formula; space group; case; experiment; functional; remark; result
NbRh₂Al₃; P4/mmm; (001) biaxial strain, ε∥ = +2%, ε⊥ = 0; -; DFT (PBEsol); without LO-TO splitting; highest Γ-point phonon frequency 372 cm⁻¹
Sn₃Si₂; Imm2; -1% strain applied along the [010] axis; -; r2SCAN meta-GGA; without LO-TO splitting; highest Γ-point phonon frequency 382 cm⁻¹
HfCuSi2; P4/nmm; -; -; r2SCAN+SOC; -; mean atomic volume 15 Å^3/atom
NaCl-type MgSe; -; -; refractive index 2.44 (rock salt, at 589 nm); HSE06+BSE; -; index of refraction at 589 nm (excitons included) 2.773
Ti6PdSn; Pm-3; -; -; DFT (PBEsol); -; compression modulus 135 GPa
BiSCl; P2₁/m; -; -; HSE06+D3; without LO-TO splitting; highest Γ-point phonon frequency 287 cm⁻¹
Ge; Cmcm; -; Ge (Fd-3m): volume 22.64 Å³/atom (298 K, diffraction); DFT (PBEsol); -; mean atomic volume 23 Å^3/atom
VRuIrGa; F4̄3m; -; -; DFT (PBEsol); -; total magnetic moment per atom 0.2 Bohr magnetons per atom